First-principles data

Hg$_{4}$ZnSeTe$_{4}$ (space group #82), point defect Te$_{i}^{0}$, 30-atom cell by GGA-PBEsol → calculated HOMO-LUMO gap 0.042 eV
NbW$_{2}$Mo$_{5}$ (space group #139), point defect V$_{Mo}^{0}$ (next to 8 Mo), 32-atom cell by HSE → average DOS within approximately ±0.4 eV of the Fermi level 0.481 states/eV per atom
Cs$_{3}$Au$_{2}$Br (space group #123) by GGA-PBEsol → frequency of the lowest Γ-point optical mode (negative values denote imaginary frequencies) 29.31 cm^-1, mean clamped-ion dielectric constant 4.694, isotropically averaged refractive index n(λ → ∞) 2.167, double refraction (n$_{e}$ − n$_{o}$) -0.063
Pb$_{3}$CdSn$_{2}$Te$_{6}$ (space group #6), point defect V$_{Sn}^{0}$ (site 1 of 2), 24-atom cell, from the pure elements by HSE (remark: doubtful: it includes the strain energy of another functional's geometry) → defect formation energy 1.0 eV
(010) Y$_{6}$PdCu$_{5}$ surface (space group #65), 21.8 Å film by GGA-PBEsol → average DOS within approximately ±0.2 eV of the Fermi level 0.729 states/eV per atom
Sr2MnO3F (space group P4/nmm), K substituting for Sr (next to 5 F and 4 O), 25% K by r²SCAN (remark: not the ground state) → cell length a 3.846 Å, lattice parameter c 12.87 Å, average bond length at the dopant site (9 nearest neighbors) 2.736 Å, volumetric strain based on volume per atom -1.547 %
BaZnOS (space group Pca21), (100) surface, 12.5 Å film by HSE → IP 4.9 eV
LaY2ScO6 (space group Cm), (010) surface, 3.7 Å film by HSE → electron affinity χ 1.2 eV
Pd8Te, (110) film, about 12 Å thick, with Ni for the outermost Pd by GGA-PBEsol → net spin moment 0.1 μB/atom
MoSeTe (space group #186) by DFT-LDA → calculated widest band gap in the vicinity of the Fermi level 0.670 eV, calculated HOMO-LUMO gap 0.670 eV
alpha-AgGaO2 (space group R-3m), V substituting for Ag, 1 in 7 by DFT-LDA (remark: doubtful: the moment doesn't fit the electron count, so bands are partly filled on this k-mesh) → calculated widest band gap in the vicinity of the Fermi level 0.522 eV, calculated HOMO-LUMO gap 0.000 eV [experiment: undoped AgGaO2 (R-3m): optical gap 2.38 eV (optical onset)]
Cr$_{5}$S$_{8}$ (space group #12), point defect P$_{S}$ (site 2 of 3), 1 in 16 by HISS (remark: not the ground state) → net magnetic moment of the simulation cell (spin only) 27 Bohr magnetons, maximum local spin moment 3.038 Bohr magnetons
CsRbHg$_{3}$Sn$_{2}$S$_{8}$ (space group #1) by r2SCAN+D3(BJ)-ATM → electron effective mass 0.32 m_e
(100) La$_{4}$Ag$_{3}$Sn surface (space group #139), 13.5 Å film by GGA-PBEsol → average DOS within approximately ±0.2 eV of the Fermi level 1.131 states/eV per atom
BaBi$_{2}$O$_{6}$ (space group #70) by GGA-PBEsol → E$_{f}$ -1.4 eV/atom
Nb$_{3}$TeCl$_{7}$, point defect V$_{Cl}^{0}$ (site 3 of 3) in a sheet, 33-atom cell by GGA-PBEsol → net magnetic moment of the simulation cell (spin only) 1 Bohr magnetons, maximum local spin moment 0.196 Bohr magnetons